Computed values

PbCdSSe (R3m) (+3% equibiaxial strain in (0001)) was studied in PBE0, where its computed smallest direct gap equals 2.148 eV.

Within HSE06 hybrid DFT, a sheet of BN (+3% biaxial strain in its plane) is found to have a computed smallest direct gap of 5.890 eV.

Within PBE+D3(BJ), AgO₄I (I-42m) (+0.8% equibiaxial strain in (001)) (remark: doubtful: the gap is so narrow that the bands may be crossed or inverted) is found to have a computed smallest direct gap of 0.765 eV.

fluorite-type SrF₂ was studied in HSE06 hybrid DFT, where its computed smallest direct gap equals 8.895 eV.

ordered LiGa₀.₅Al₀.₅O₂ (C2/m) (+3% equibiaxial strain in (010)) was studied in HSE06@PBE, where its computed smallest direct gap equals 6.322 eV.

Within LAK, AlTaN2O (C2/m) (+0.8% biaxial strain in the (001) plane) is found to have a computed smallest direct gap of 2.095 eV.

Within DFT (PBE), CuAlTe₂ (copper aluminum telluride) (I-42d) is found to have a computed smallest direct gap of 0.999 eV. In experiments on it, the band gap is 2.06 eV.

Tl2CdSnTe4 (I-42m) was studied in MS2, where its computed smallest direct gap equals 0.704 eV.

Within HSE06 hybrid DFT, ScAl₄BN₆ (P3m1) is found to have a computed smallest direct gap of 3.614 eV.

Zn₃S₂Se (Cm) ([100] axis strained uniaxially by -0.8%) was studied in r2SCAN meta-GGA, where its computed smallest direct gap equals 2.325 eV.

Within HSE06@PBE, a two-dimensional (2D) nanosheet of In₂GaSe₂S (uniaxial Δa/a0 = +0.75%, with a the shortest lattice vector) is found to have a computed smallest direct gap of 2.417 eV.

NbVO₅ (niobium vanadium oxide) (Pmn2₁) was studied in r2SCAN meta-GGA, where its computed smallest direct gap equals 2.275 eV.